Simulation summary

With r2SCAN+rVV10, we obtain for a calcium pyroniobate(110) slab in No. 12 (10.9 Å film) an EA of 2.52 eV.
Calculations on a FeCoNi(110) slab in No. 123 (5.2 Å film) with PBEsol yield a magnetic moment per atom of 1.75 μB/atom.
With r2SCAN+SOC, we obtain for a neutral B interstitial in LaRhGa5 in P4/mmm (28-atom cell, from the pure elements) (remark: doubtful: it includes the strain energy of another functional's geometry) an energy of formation of 0.66 eV.
With HISS, we obtain for a two-dimensional (2D) nanosheet of Ge2ZrF8 in No. 12 (3 layers) an ionization potential of 8.27 eV.
Calculations on Sr4S3 in No. 166 with LDA yield an average DOS within approximately ±0.2 eV of the Fermi level of 0.307 states/eV per atom.
Calculations on a neutral Ga vacancy in In9Ga2Sn in Pmmm (24-atom cell, from the pure elements) with PET-MAD-S 1.6 (machine-learned potential) (remark: doubtful: it relaxed to a cell whose proportions differ from the given one's by over 8%) yield an energy of formation of -0.10 eV.
With PBEsol, we obtain for a TiTaSn(001) slab in No. 139 (7.3 Å film) a specific surface energy of 0.99 J/m^2.
With HSEsol, we obtain for Hf3Zr3Fe8In2 in Cm an average DOS within approximately ±0.4 eV of the Fermi level of 0.397 states/eV per atom and an enthalpy of mixing ΔH_mix from the R-3m end members Hf3Fe4In and Zr3Fe4In of -7.562 meV atom⁻¹.
With optPBE-vdW, we obtain for the (11-20) surface of Cd4ZnSe2Te3 in R3m (6.6 Å film) an ionization potential of 5.57 eV.
Calculations on a PtAgCu5Al(11-20) slab in No. 160 (4.2 Å film) with r2SCAN (remark: doubtful) yield an average DOS within approximately ±0.2 eV of the Fermi level of 0.397 states/eV per atom.
With r2SCAN, we obtain for a vanadium-for-manganese substitution in manganese monoboride in No. 141 (1 in 16) an average DOS within approximately ±0.4 eV of the Fermi level of 0.379 states/eV per atom, a spin polarization ratio near the Fermi energy of 10.44 %, a total magnetic moment per cell of 32.29 Bohr magnetons and a largest on-site spin moment of 2.372 Bohr magnetons.
With HSE06, we obtain for Zn substituting for Pd in ScPd2Cu in P4/mmm (1 in 16) an average DOS within approximately ±0.4 eV of the Fermi level of 0.361 states/eV per atom.
Calculations on Ba3La3As2PSe3 in No. 8 with PBEsol yield a cell volume per atom of 31.4 A^3/atom.
With SG4, we obtain for an indium-for-zinc substitution in ordered Mg0.5Zn0.5Ni2 in No. 216 (1 in 4) a ΔE_sub of -0.24 eV.
With evGW@r2SCAN, we obtain for BeCu2Cl4 in No. 121 a calculated widest gap in the density of states around EF of 4.711 eV and a calculated energy of the lowest unoccupied state relative to the highest occupied state of 4.711 eV.
With HSE06, we obtain for Mg4ZnSTe4 in P1 a cell volume per atom of 30.2 A^3/atom.
With r2SCAN, we obtain for HfWN in No. 156 a cell volume per atom of 13.6 A^3/atom.
With rSCAN, we obtain for SrPtAlGaSi in No. 5 an average DOS within approximately ±0.4 eV of the Fermi level of 0.351 states/eV per atom.
Calculations on a Cs2HgClBr3(100) slab in No. 71 (8.2 Å film) with HSE06 yield a calculated energy gap of 2.26 eV.
Calculations on CaZn3RuO6 in R-3c with PBEsol yield a ΔEf of -1.38 eV per atom.
Calculations on MgPtZn in No. 216 with r2SCAN+D3(BJ)-ATM yield a cell volume per atom of 18.2 A^3/atom.
Calculations on a sheet of MnSeTe in P3m1 (3 layers) with rVV10 yield an avg. NN distance rNN of 2.583 angstrom, a height difference Δz between the highest and lowest atoms of 15.03 angstrom and an average spacing between neighboring layers of 6.016 angstrom.
With PBEsol, we obtain for a neutral indium vacancy in Ni6In2C in No. 225 (36-atom cell) an average DOS within approximately ±0.4 eV of the Fermi level of 0.504 states/eV per atom.
With PBEsol, we obtain for CaRuAsF in No. 129 a cell volume per atom of 16.3 A^3/atom.
Calculations on the (100) surface of KBH4 in P42/nmc (7.0 Å film) with MACE-MPA-0 (machine-learned potential) yield a specific surface energy of 0.35 J/m^2.
Calculations on TeSO4 in No. 46 with HSE06 yield a crystallographic density Dx of 4.056 g/cc, an avg. NN distance rNN of 1.645 angstrom, an a-axis length of 6.547 angstrom, a lattice parameter b of 12.36 angstrom, a cell length c of 4.526 angstrom and a mean interatomic distance between sulfur and its 3 nearest neighbouring atoms of 1.533 angstrom.
With r2SCAN+rVV10, we obtain for CaF2-type nickel disilicide a cell volume per atom of 12.9 A^3/atom. Experiment gives it a volume of 13.17 Å³/atom (diffraction).
With PET-MAD-S 1.6 (machine-learned potential), we obtain for a Sc3PdGa2(101) slab in No. 123 (9.4 Å film) a specific surface energy of 1.45 J/m^2.
Calculations on a MnCo(10-10) slab in No. 164 (6.3 Å film) with PBEsol (remark: doubtful) yield an avg. NN distance rNN of 2.371 angstrom, a vertical distance between the film's topmost and bottommost nuclei of 4.884 angstrom and a shortest interatomic distance d_min of 2.331 angstrom.
Calculations on a copper-for-hafnium substitution in dihafnium silicide in No. 140 (6.25% Cu) with PBEsol yield an average DOS within approximately ±0.4 eV of the Fermi level of 0.594 states/eV per atom.
With r2SCAN, we obtain for Ca7MgC16 in No. 69 a ΔEf of -0.11 eV per atom.
Calculations on Ge substituting for Si in CoAl6Si2 in P31m (1 in 12) with r2SCAN yield a ΔE_sub of -0.02 eV.